LiBeP in P4/nmm
functional: PET-OMat-S (machine-learned potential)
volume: 13.0 Å³/atom
observed: volume = 13.15 Å³/atom (diffraction)

Be2LuN2Cl in P-6m2
functional: GGA-PBE
calculated density: 6.168 g/cc
average nearest-neighbor distance: 1.993 angstrom
lattice parameter along the a axis: 3.090 angstrom
lattice parameter c: 8.352 angstrom
⟨d⟩ from the Lu site to its 6 NNs: 2.334 angstrom

BiSbGa2Te6, sheet, +6% biaxial strain in its plane
functional: WC
remark: doubtful
electron affinity χ: 4.96 eV

ordered Sn0.125Ge0.75Si0.125 in R3m
functional: GFN1-xTB (tight binding)
volume: 25.0 Å³/atom

PbSiPAs in R3m, pressure: 2 GPa
functional: LDA
volume: 21.9 Å³/atom

WMoS2Se2 in Pm
functional: PBE+D3(BJ)
shortest W–neighbor distance in the first coordination shell: 2.400 angstrom
maximum distance from W to its first-shell neighbors: 2.534 angstrom

Ba3SnTi2O9 in P4/mmm, (100)-plane biaxial strain: +0.5%
functional: rigid-ion Morse (force field)
E_strained − E_unstrained: 0.503 meV per atom
average of the two in-plane principal stresses (tension taken as positive): 1.208 GPa

Al4B4N4As3P in P-6m2, +3% biaxial strain in the (0001) plane
functional: PBE+D3(BJ)
E_strained − E_unstrained: 42.96 meV per atom
average of the two in-plane principal stresses (tension taken as positive): 14.56 GPa

YSc4GaN6 in Cmmm, +1.6% biaxial strain in (010), no Poisson relaxation
functional: PET-MAD-S 1.6 (machine-learned potential)
E_strained − E_unstrained: 7.705 meV per atom
average of the two in-plane principal stresses (tension taken as positive): 6.324 GPa

schafarzikite-type CoSb2O4
functional: GGA-PBE
ΔE_f: -1.14 eV per atom

boron monophosphide, sheet
functional: r²SCAN
lowest zone-center optical phonon frequency (negative if imaginary): 311.1 cm^-1

MoSSe in P-6m2
functional: GGA-PBE
remark: doubtful: it includes the strain energy of another functional's geometry
ΔE_f: -0.78 eV per atom

VMoN2 in P3m1, -1.5% biaxial strain in (0001), no Poisson relaxation
functional: MACE-MPA-0 (machine-learned potential)
E_strained − E_unstrained: 10.98 meV per atom
average of the two in-plane principal stresses (tension taken as positive): -12.92 GPa

La3Sn in Pm-3m
functional: GGA-PBE
calculated density: 6.924 g/cc
average nearest-neighbor distance: 3.567 angstrom
lattice parameter along the a axis: 5.045 angstrom
⟨d⟩ from the La site to its 12 NNs: 3.567 angstrom
observed: a = 5.125 Å (diffraction)

HfMoN2 in P3m1, -0.8% biaxial strain in the (0001) plane
functional: MACE-MPA-0 (machine-learned potential)
E_strained − E_unstrained: 1.790 meV per atom
average of the two in-plane principal stresses (tension taken as positive): -3.274 GPa

La2Ag2Hf3O10 in I4/mmm
functional: LDA
ΔE_f: -3.10 eV per atom

CoMnNiS4 in Imma
functional: MACE-MPA-0 (machine-learned potential)
VRH shear modulus G: 43.65 GPa
VRH-averaged elastic modulus E: 115.3 GPa

AlInMnNi in P4/mmm, (001)-plane biaxial strain: +1%
functional: GGA-PBE
lattice strain Δd/d_0 of the (001) planes: -1.222 %

TiIn3O6 in R3
functional: GGA-PBEsol
ΔE_f: -1.96 eV per atom

HfZrN2 in P-6m2
functional: GGA-PBE
remark: without LO-TO splitting
top zone-centre optical mode: 631 cm^-1

ordered AlSe0.75S0.25 in P3m1, +2.4% biaxial strain in (0001), no Poisson relaxation
functional: PBE+D3(BJ)
hole conductivity effective mass (directional harmonic mean): 0.467 mₑ
E_strained − E_unstrained: 9.232 meV per atom
average of the two in-plane principal stresses (tension taken as positive): 2.669 GPa

PdNiSi2 in Pmc21
functional: GGA-PBE
density of states within about 0.2 eV of the Fermi energy: 0.277 states/eV per atom

ZrTiPd2Sn2 in P-4m2, at 2 GPa
functional: HSE
calculated VBM–CBM gap: 0.77 eV

hexagonal Mg2Ni, uniaxial strain ε = -3% along [0001]
functional: LDA
lattice parameter along the a axis: 5.114 angstrom
lattice parameter c: 12.52 angstrom
calculated density: 3.771 g/cc
average nearest-neighbor distance: 2.576 angstrom
shortest Ni–neighbor distance in the first coordination shell: 2.545 angstrom
maximum distance from Ni to its first-shell neighbors: 2.632 angstrom
observed: unstrained Mg2Ni (Mg2Ni type, P6222): density = 3.46 g/cm³; unstrained Mg2Ni (P6222): a = 5.205, c = 13.236 Å

GdPt4In in F-43m, (001)-plane biaxial strain: +1.5%
functional: PBEsol+U
net magnetization: 1.19 μB/atom

Al2AsBi in P3m1
functional: r²SCAN
VRH shear modulus G: 32.29 GPa
VRH-averaged elastic modulus E: 81.50 GPa
C11: 104.2 GPa
C12: 37.12 GPa
C13: 26.50 GPa

TiMoS4 in P-6m2
functional: LDA
bulk modulus: 64 GPa

HfWO5 in Amm2
functional: MACE-MPA-0 (machine-learned potential)
remark: without LO-TO splitting
top zone-centre optical mode: 833 cm^-1

Al3As2Sb in P3m1, (0001)-plane biaxial strain: +1%
functional: r²SCAN
remark: without LO-TO splitting
top zone-centre optical mode: 375 cm^-1

ordered GaP0.5As0.5 in P3m1, (0001)-plane biaxial strain: -1.5%
functional: GGA-PBEsol
volume: 20.8 Å³/atom

LiPdGa2 in Fm-3m
functional: GGA-PBE
volume: 14.8 Å³/atom
observed: volume = 13.87 Å³/atom (diffraction)

Ba4PbTi5O15 in P4/mmm, uniaxial strain ε = -1.5% along [110]
functional: MACE-MPA-0 (machine-learned potential)
volume: 12.9 Å³/atom